tetragonal MgCd$_2$STe$_2$ (I$\bar{4}$m2, no. 119); LDA; volume: 29.2 Å³ per atom
tetragonal Sn$_4$Te$_5$ (I4/m, no. 87); PBEsol+D3(BJ); density of states within about 0.2 eV of the Fermi energy: 0.514 states/eV per atom
rhombohedral YSc$_2$In$_2$N$_5$ (R$\bar{3}$m, no. 166), -2.25% (0001) biaxial strain; r²SCAN; perpendicular strain ε$_⊥$ along the (0001) normal: 1.198 %
monoclinic MoBr$_3$ (C2/m, no. 12); PBEsol+DMFT; largest long-lived d-shell local moment in the paramagnetic state: 2.814 μ_B; largest instantaneous d-shell moment m$_{inst}$: 3.034 μ_B
Ta3Mo (Immm); PET-OMAD-S (machine-learned potential); ΔE$_f$: -0.12 eV/atom
tetragonal InSn (P4/mmm, no. 123), uniaxial strain ∥ [100]: -1%; optPBE-vdW (remark: doubtful: the k-mesh, or the interpolation on it, may be too coarse); strain energy: 0.552 meV per atom; uniaxial tensile stress (negative in compression): -0.673 GPa
trigonal Pt$_2$Fe$_7$ (P$\bar{3}$1m, no. 162); LDA; magnetic moment: 2.15 μ_B/atom
CsCl-type BaTe; HSE; volume: 37.7 Å³ per atom; vs measured: BaTe (Fm-3m): volume = 42.62 Å³/atom (diffraction)